Formula; Symmetry; Case; Theory; Remark; Volume [Å³/atom]; experiment
TaNbN2; Cm; -; r²SCAN+rVV10; -; 11; -
cuprite Cu2O; -; under uniaxial strain of +1.5% in the [111] direction; DFT (PBEsol); -; 13; unstrained Cu2O (Pn-3m): volume 12.97 Å³/atom (diffraction)
S2Sb2Te; #139; pressure: 8 GPa; r2SCAN meta-GGA; -; 23; -
Fe9PdPt2; #123; ε_biax = +4.5% in the (100) plane; EAM (force field); -; 12; -
PtPdAu6; P4/mmm; -2.4% biaxial strain in the (001) plane; EAM (force field); -; 16; -
MoSSe; #187; ε_biax = +1.5% in the (0001) plane; GFN1-xTB (tight binding); doubtful: it relaxed to a cell whose proportions differ from the given one's by over 8%; 20; -
SSeZn2; #156; -; PBE+U; -; 21; -
MgO2Zn; #156; pressure: 5 GPa; r2SCAN meta-GGA; -; 11; -
NaGaSi2O6; C2/c; -; DFT (PBE); -; 11; volume 10.44 Å³/atom (diffraction)
Cs2Pb2Br3Cl3; R-3m; +2% biaxial strain in the (0001) plane; PBEsol+D3(BJ); -; 37; -
Al2GaInN4; #156; -; DFT-LDA; -; 12; -
KYTi2O6; P4/mmm; -; DFT (PBE); -; 12; -
Ge4S3SnTe2; #160; under uniaxial strain of -3% in the [1-100] direction; rev-vdW-DF2; -; 24; -
cubic I6Rb2Sn; -; -; r2SCAN meta-GGA; -; 45; volume 43.36 Å³/atom (diffraction)
F6KNa2Sc; #225; -; PET-MAD-S 1.6 (machine-learned potential); -; 17; -
AuCuSi4Sn4; C2; -; DFT (PBE); -; 21; -